Compound  Symmetry  System  experiment  Functional  Remark  Result
VRuCoNiSi8  Cm  -  -  AM05  doubtful: it includes the strain energy of another functional's geometry  energy relative to the composition-weighted average of Ru2CoNiSi8 and V2CoNiSi8 in their C2/m forms 16.76 meV atom⁻¹
Sn4C3Ge  R3m  (11-20) surface, 7.5 Å film  -  PET-MAD-S 1.6 (machine-learned potential)  -  E_surf 1.10 J/m^2
scheelite-type PbWO4  I41/a  N substituting for O, 1 in 16  undoped PbWO4 (I41/a): optical gap = 4.3 eV (exciton peak from polarized reflectivity)  DFT (PBEsol)  -  calculated largest spacing between adjacent energy levels near the Fermi level 2.583 eV; calculated gap between the highest occupied and lowest unoccupied levels 0.000 eV
ordered Al0.2In0.4Ga0.4P0.6As0.4  No. 8  -  -  DFT (PBE)  -  direction-averaged hole mass m_h (harmonic mean) 0.138 m0; energy relative to the composition-weighted average of In3Ga2P3As2 and Al3Ga2P3As2 in their Cm forms 5.398 meV atom⁻¹
ordered Ga0.8Al0.2As0.8Sb0.2  No. 1  neutral antisite Sb on the Ga sublattice (site 1 of 4), 30-site supercell, all Δμ = 0 relative to the elemental phases  -  PBE+D3(BJ)  doubtful: it includes the strain energy of another functional's geometry  E_form 2.30 eV
Fe2RhCo  P4/mmm  -  -  DFT (PBE)  -  calculated E_g 0.00 eV
AlScGaN3  I4mm  (110) surface, 6.5 Å film  -  DFT (PBE)  doubtful: it includes the strain energy of another functional's geometry  E_surf 0.81 J/m^2
(11-20) ilmenite MgO3Sn surface  -  8.0 Å slab  -  DFT (PBE)  -  valence band maximum below the vacuum level 6.74 eV
cotunnite-type H2Sr  -  K substitutional on Sr, sublattice concentration 1/8  -  DFT (PBEsol)  -  lattice parameter along the a axis 5.998 Å; lattice constant b 3.982 Å; unit-cell parameter c 7.105 Å; mean distance between the dopant and its 9 nearest neighbours 2.774 Å; relative change in mean atomic volume -1.089 %
(001) monazite-type CrO4Pb surface  -  10.4 Å slab  -  DFT (PBEsol)  doubtful  valence band maximum below the vacuum level 7.34 eV
ordered Ta0.2Nb0.8N  No. 187  -  -  DFT (PBEsol)  -  lattice parameter along the a axis 2.933 Å; unit-cell parameter c 14.30 Å
Mg2NiSn2Zn  No. 160  -  -  DFT-LDA  -  average DOS within approximately ±0.2 eV of the Fermi level 0.375 states/eV per atom
HfRu2IrO8  Pmmm  -  -  DFT (PBE)  -  lattice parameter along the a axis 3.170 Å; lattice constant b 6.537 Å; unit-cell parameter c 6.556 Å
(11-20) ordered Ga0.5Al0.5As surface  No. 156  12.0 Å slab  -  DFT (PBEsol)  -  E_vac − E_CBM 4.11 eV
ordered Hf0.5Zr0.5O2  No. 14  -  -  SevenNet-0+D3(BJ) (machine-learned potential)  -  volume 12.8 A^3/atom
MgO3Ti  -  film with its surfaces parallel to the (0001) planes, thickness of about 9 Å, with substitution of the outermost Ti by Si  -  HSE06 hybrid DFT  -  calculated minimum direct energy gap 5.072 eV